First-principles data

Task: estimate the PBE+U+D3(BJ) result for the (11-20) delafossite LaCuO2 surface (d_slab = 5.7 Å).
Answer: ionization potential 3.4 eV

Task: estimate the r2SCAN meta-GGA result for orthorhombic ordered Ge0.5Si0.5O2 [C2221, no. 20].
Answer: lattice constant a 7.034 Å, lattice constant b 7.047 Å, lattice constant c 6.940 Å, density 3.180 g/cm³, mean distance to the nearest neighbour 1.641 Å and mean distance from Ge to its 4 nearest neighbours 1.738 Å

Task: estimate the DFT (PBEsol) result for Mg substituting for Li in ferroelectric LiTaO3 [R3c] (1 in 8).
Answer: substitution energy 0.3 eV

Task: estimate the r2SCAN meta-GGA result for monoclinic C3 Ca1 Cd2 N6 [C2/m, no. 12].
Answer: mean electron effective mass 0.67 electron masses

Task: estimate the LAK result for trigonal Li5 Na1 [P-3m1, no. 164].
Answer: density of states within about 0.4 eV of the Fermi level 0.422 states/eV per atom

Q: What does optB88-vdW give for rhombohedral Pd4 Y3 [R-3, no. 148]?
A: The density of states within about 0.4 eV of the Fermi level is 0.524 states/eV per atom.

Task: estimate the WC result for neutral v_N (next to 3 Hf and 3 Nb) in hexagonal Hf3 N8 Nb4 Zr1 [P-6m2, no. 187] (32-atom simulation cell, with respect to the elemental phases) (remark: doubtful: it includes the strain energy of another functional's geometry).
Answer: formation energy 3.7 eV

Q: What does r2SCAN meta-GGA give for cubic Ag2O [Pn-3m]?
A: The volume is 18 Å³ per atom.
Measurements on it find a volume of 17.50 Å³/atom (diffraction).

Q: What does r2SCAN meta-GGA give for tetragonal Ni1 Ru1 [P4/mmm, no. 123]?
A: The volume is 12 Å³ per atom.

Q: What does DFT-LDA give for trigonal Ge4 Pb3 Si1 Sn8 [P3m1, no. 156]?
A: The density of states within about 0.4 eV of the Fermi level is 0.231 states/eV per atom.

Q: What does optB88-vdW give for neutral v_O in hexagonal O2 S1 Sc2 [P63/mmc, no. 194] (30-atom simulation cell, with respect to the elemental phases) (remark: doubtful: it includes the strain energy of another functional's geometry)?
A: The formation energy is 6.3 eV.

Task: estimate the PBE+D3(BJ) result for the (10-10) wurtzite ZnS surface [P63mc, no. 186] (d_slab = 9.8 Å).
Answer: calculated band gap 2.3 eV
Measurements on bulk ZnS (2H, P63mc) find a band gap of 3.91 eV (2 K, gap at Gamma).

Task: estimate the DFT (PBE) result for FeB-type ZrSi.
Answer: formation energy -0.9 eV per atom
In the lab, ZrSi (Pnma) shows a formation enthalpy of -35 kcal/mol (B27 orthorhombic).

Q: What does PBEsol+D3 give for tetragonal Mg1 O4 Sn3 [I4mm, no. 107]?
A: The mean electron effective mass is 0.27 electron masses.

Task: estimate the PBE0@PBE result for the (110) cubic AlP surface (d_slab = 9.7 Å).
Answer: ionization potential 6.6 eV

Q: What does r2SCAN meta-GGA give for monoclinic Al1 As3 Ga1 In3 P2 [Cm, no. 8]?
A: The density is 4.852 g/cm³, the mean distance to the nearest neighbour is 2.473 Å, the lattice constant a is 21.54 Å, the lattice constant b is 4.124 Å, the lattice constant c is 5.826 Å and the β of the conventional cell is 105.7 °.